{"compound": "rhombohedral Pb3Be2S3Se2", "space_group": "#166", "method": "HSE06", "atomic volume [Å³ per atom]": 21.2}
{"compound": "monoclinic AlB2N3", "space_group": "#8", "system": "under biaxial strain of +2% in the (001) plane", "method": "r2SCAN+rVV10", "atomic volume [Å³ per atom]": 8.9}
{"compound": "rhombohedral ordered Cd0.4Hg0.6Se", "space_group": "#160", "method": "LDA", "atomic volume [Å³ per atom]": 28.4}
{"compound": "orthorhombic MoTiSi", "space_group": "#69", "method": "r2SCAN", "atomic volume [Å³ per atom]": 14.8}
{"compound": "orthorhombic NiCoPd2Ca2P4", "space_group": "#21", "method": "PET-OMat-S (machine-learned potential)", "atomic volume [Å³ per atom]": 15.7}
{"compound": "monoclinic K4H2ClBr", "space_group": "#10", "system": "under biaxial strain of +3% in the (001) plane", "method": "PET-OMat-S (machine-learned potential)", "atomic volume [Å³ per atom]": 30.6}
{"compound": "triclinic TiZrHfTeO5", "space_group": "#1", "method": "HSE06+D3(BJ)", "atomic volume [Å³ per atom]": 16.4}
{"compound": "trigonal Li2H6PtO6", "space_group": "#147", "system": "under biaxial strain of -0.75% in the (0001) plane", "method": "r2SCAN+D3(BJ)", "atomic volume [Å³ per atom]": 7.2}
{"compound": "Sc3InN4", "space_group": "Pm-3m", "system": "at 1.5 GPa", "method": "PET-OMat-S (machine-learned potential)", "atomic volume [Å³ per atom]": 11.8}
{"compound": "monoclinic SnAg2MgSSe3", "space_group": "#8", "method": "PBEsol", "atomic volume [Å³ per atom]": 25.8}
{"compound": "tetragonal Al2Co3V", "space_group": "#123", "method": "r2SCAN", "atomic volume [Å³ per atom]": 11.6}
{"compound": "3R-MoSe2", "space_group": "R3m", "system": "+0.75% uniaxial strain along [11-20]", "method": "PET-OMAD-S+D3(BJ) (machine-learned potential)", "atomic volume [Å³ per atom]": 18.7}
{"compound": "rhombohedral WNb2B6", "space_group": "#166", "method": "rMS-RPBEl", "atomic volume [Å³ per atom]": 9.1}
{"compound": "InAl5Sb6", "space_group": "R3", "method": "PET-OMAD-S (machine-learned potential)", "atomic volume [Å³ per atom]": 29.9}
{"compound": "Zr3Au3Cu2", "space_group": "P-62m", "method": "PET-OMAD-S (machine-learned potential)", "atomic volume [Å³ per atom]": 17.4}
{"compound": "orthorhombic CrCuO2", "space_group": "#63", "system": "at a pressure of 1.5 GPa", "method": "PBEsol", "atomic volume [Å³ per atom]": 10.3, "experimental value": "CrCuO2 (R-3m) at ambient pressure: volume 10.91 Å³/atom (diffraction)"}
{"compound": "WMoRh2", "space_group": "P4/mmm", "method": "PET-OMAD-S (machine-learned potential)", "atomic volume [Å³ per atom]": 14.3}
{"compound": "hexagonal Sc2N", "space_group": "#186", "system": "under biaxial strain of +2.4% in the (11-20) plane", "method": "r2SCAN+D3(BJ)-ATM", "atomic volume [Å³ per atom]": 16.5}
{"compound": "cubic GaZnNiRu", "space_group": "#216", "method": "optB88-vdW", "atomic volume [Å³ per atom]": 13.1}
{"compound": "orthorhombic Sc3GeSe2", "space_group": "#71", "system": "-3% strain applied along the [100] axis", "method": "MACE-MPA-0 (machine-learned potential)", "atomic volume [Å³ per atom]": 20.4}
{"compound": "BaAu2In", "space_group": "R-3m", "method": "HSEsol+SOC", "atomic volume [Å³ per atom]": 27.0}
{"compound": "rhombohedral ordered PtSi0.75Ge0.25", "space_group": "#160", "method": "PBEsol", "atomic volume [Å³ per atom]": 15.0}
{"compound": "AlCl3", "space_group": "R-3", "system": "at 3 GPa", "method": "rev-vdW-DF2", "atomic volume [Å³ per atom]": 19.9, "experimental value": "AlCl3 (C2/m) at ambient pressure: volume 22.09 Å³/atom (diffraction)"}
{"compound": "monoclinic ThLaSe4Cl4", "space_group": "#5", "method": "r2SCAN+D3(BJ)", "atomic volume [Å³ per atom]": 29.5}
{"compound": "cubic InIrZrMg", "space_group": "#216", "method": "LDA", "atomic volume [Å³ per atom]": 17.2}
{"compound": "tetragonal GaLaCa2N", "space_group": "#123", "method": "MS0", "atomic volume [Å³ per atom]": 24.1}
{"compound": "trigonal Ga3Pd2", "space_group": "#164", "method": "LDA", "atomic volume [Å³ per atom]": 15.7}
{"compound": "orthorhombic LiSb3O4F2", "space_group": "#38", "method": "PBEsol", "atomic volume [Å³ per atom]": 15.6}
{"compound": "orthorhombic Hf4SrBa3O12", "space_group": "#38", "system": "under biaxial strain of +3.6% in the (001) plane", "method": "PET-MAD-S 1.6 (machine-learned potential)", "remark": "doubtful", "atomic volume [Å³ per atom]": 15.1}
{"compound": "B11 AuTi", "method": "vdW-DF3-opt2", "atomic volume [Å³ per atom]": 16.7, "experimental value": "AuTi (Pm-3m): volume 17.23 Å³/atom (diffraction)"}
{"compound": "rhombohedral LaYO3", "space_group": "#155", "method": "PBEsol", "atomic volume [Å³ per atom]": 15.7}
{"compound": "monoclinic Al3Zn3Sb2AsSe3", "space_group": "#8", "method": "LDA", "atomic volume [Å³ per atom]": 24.1}